Calculations on orthorhombic MgSiN2 (Pna21) (+2.4% uniaxial strain along [100], other dimensions held) with HSE06+BSE yield a refractive index at 589 nm with excitons of 2.155.

With r2SCAN meta-GGA, we obtain for rhombohedral FrKBr₂ (No. 166) a lowest optical phonon at the zone centre (negative if imaginary) of 51.91 cm⁻¹, a mean electronic relative permittivity of 2.529, a long-wavelength refractive index (mean over directions) of 1.590 and a birefringence (extraordinary less ordinary index) of 0.013.

With DFT (PBEsol), we obtain for tetragonal MgCuPd₂ (No. 123) (remark: doubtful) a density of states within about 0.2 eV of the Fermi level of 0.299 states/eV per atom.

Calculations on gamma-titanium aluminide (+3.6% [001]/[110] shear strain) with DFT-LDA yield a density of states within about 0.2 eV of the Fermi level of 0.897 states/eV per atom, a mean Fermi velocity of 3.710 10⁵ m/s, an energy relative to the unstrained cell of 7.775 meV/atom and a shear stress of 4.532 GPa.

With revTPSS, we obtain for hexagonal NiAu₃ (No. 194) a density of states within about 0.2 eV of the Fermi level of 0.588 states/eV per atom and an energy relative to the P4/mmm structure of 50.38 meV/atom.

In experiments on unstrained MoS2 (P63/mmc), the thermal conductivity is 52 W/(m K) (298 K, few-layer), the thermal conductivity is 52 W/(m K) (in the basal plane, 298 K, few-layer, laser-power-dependent Raman) and the thermal conductivity is 4.75 W/(m K) (along c, 295 K, time-domain thermoreflectance). Calculations on rhombohedral molybdenum disulphide (uniaxial [0001] strain of +2%) with r2SCAN+D3(BJ) yield a lowest optical phonon at the zone centre (negative if imaginary) of 287.9 cm⁻¹, a mean lattice thermal conductivity at 300 K of 68.45 W/(m K), a lattice thermal conductivity across the c axis at 300 K of 101.6 W/(m K), a lattice thermal conductivity along the c axis at 300 K of 2.121 W/(m K) and a mean lattice thermal conductivity at 300 K with a single isotope of each element of 80.85 W/(m K).

With DFT (PBEsol), we obtain for rhombohedral AgTaCl₆ (No. 148) a lowest optical phonon at the zone centre (negative if imaginary) of 46.92 cm⁻¹.

Calculations on cubic Sn₃Pb₅ (No. 215) with DFT-LDA (remark: without LO-TO splitting) yield a highest zone-center phonon of 152 cm⁻¹.

Calculations on Si2Ge3C (Imm2) (+1.5% shear strain between [010] and [100]) with SCAN+rVV10 yield a density of states within about 0.2 eV of the Fermi level of 0.027 states/eV per atom, an energy relative to the unstrained cell of 0.755 meV/atom and a shear stress of 0.903 GPa.

With rVV10, we obtain for tetragonal MnFeSe₂ (No. 115) (remark: doubtful: the run may have ended in a false, metastable or unconverged electronic or spin state) a lowest optical phonon at the zone centre (negative if imaginary) of 91.90 cm⁻¹.

Calculations on SnSi7 (R3) (+4.5% biaxial strain in the (0001) plane) with GFN1-xTB (tight binding) yield an energy relative to the unstrained cell of 35.28 meV/atom and a mean in-plane stress, positive in tension of 5.646 GPa.

With HSE06 hybrid DFT, we obtain for Sr4GeS5 (I4) (remark: without LO-TO splitting) a highest zone-center phonon of 279 cm⁻¹.

With SCAN+rVV10, we obtain for orthorhombic NaTlSeTe (No. 24) (using the NaInSeTe cell parameters) a calculated band gap of 0.93 eV.

With PET-MAD-S 1.6 (machine-learned potential), we obtain for tetragonal TiV₂ (No. 139) (remark: without LO-TO splitting) a highest zone-center phonon of 236 cm⁻¹.

With HSE06+D3, we obtain for trigonal Li₂H₆PtO₆ (No. 147) a volume of 7.3 Å³ per atom.

Calculations on CdZnSi2SbP3 (P1) with SevenNet-l3i5 (machine-learned potential) yield a volume of 22.6 Å³ per atom.

Calculations on monoclinic Ca₂YSe₃ (No. 12) with DFT (PBEsol) yield a volume of 24.3 Å³ per atom.

Calculations on monoclinic MgVI₃Br (No. 12) with HSE06+D3(BJ) yield a Poisson's ratio (Hill average) of 0.253.

Calculations on cubic AgCuAl₆ (No. 225) with r2SCAN meta-GGA (remark: doubtful) yield a density of states within about 0.2 eV of the Fermi level of 0.398 states/eV per atom.

With DFT (PBEsol), we obtain for rhombohedral ordered Mg₀.₂Cd₀.₄Hg₀.₄S (No. 160) a bulk modulus of 60 GPa.

Calculations on monoclinic iodyl fluoride (No. 9) with rVV10 yield a shortest distance from O to its first shell of neighbours of 1.791 Å and a longest distance from O to its first shell of neighbours of 1.896 Å.

Calculations on tetragonal CaNiGeSi₂ (No. 107) with PET-OMat-S (machine-learned potential) yield an elastic constant C44 of 47.57 GPa, a Poisson's ratio (Hill average) of 0.303, a longitudinal speed of sound in a polycrystal of 5.624 km/s, a transverse speed of sound in a polycrystal of 2.988 km/s and an elastic Debye temperature of 386.9 K.

Calculations on orthorhombic Mg₂ZnCo₂O₅ (No. 44) with DFT (PBEsol) yield a formation energy of -1.55 eV per atom.

Calculations on orthorhombic YSc₂InN₄ (No. 47) with HSEsol yield a calculated smallest direct gap of 1.739 eV.